Simulation summary

formula; symmetry; case; functional; remark; result; measured
Na2SbOF5; Pmn21; -; HSE06; -; "calculated least direct gap 4.73 eV; calculated band gap with spin-orbit coupling 4.74 eV"; -
CaCo2O4(110) surface; P2/m; no spin; r2SCAN+rVV10; -; surface energy 1.87 J/m²; -
Pr2CI2; P-3m1; -; HSE06; 4f levels left out; "calculated least direct gap 1.04 eV; calculated band gap with spin-orbit coupling 0.69 eV"; -
Re2MnOsIr4; Pmma; -; r²SCAN; -; "root-mean-square Fermi velocity 3.60 10⁵ m/s; plasma frequency along a 4.60 eV; plasma frequency along b 4.67 eV; plasma frequency along c 1.94 eV"; -
In3Al2F9; P6_3/m; -; HSE06; -; calculated least direct gap 4.88 eV; -
Ta3Re4Al(105) surface; I4/mmm; -; r²SCAN; -; work function 4.01 eV; -
CaMgTe2; Fd-3m; -; r2SCAN+rVV10; -; volume 28.9 Å³ per atom; -
CaMgGaTaO6; Pc; -; r²SCAN; -; net moment 0.00 μB per atom; -
YAg3; I4/mmm; -; r²SCAN; -; energy of formation -0.21 eV per atom; -
HgAl2S4; Pc; -; r2SCAN+rVV10; -; volume 22.3 Å³ per atom; HgAl2S4 (I-4): volume = 22.07 Å³/atom (diffraction)
GdBi7MnGe7Te20; Cm; -; HSE06; -; calculated band gap 1.13 eV; -
Fe6Ga2B; P-62m; -; r²SCAN; -; "shear modulus 79 GPa; Young's modulus 204 GPa"; -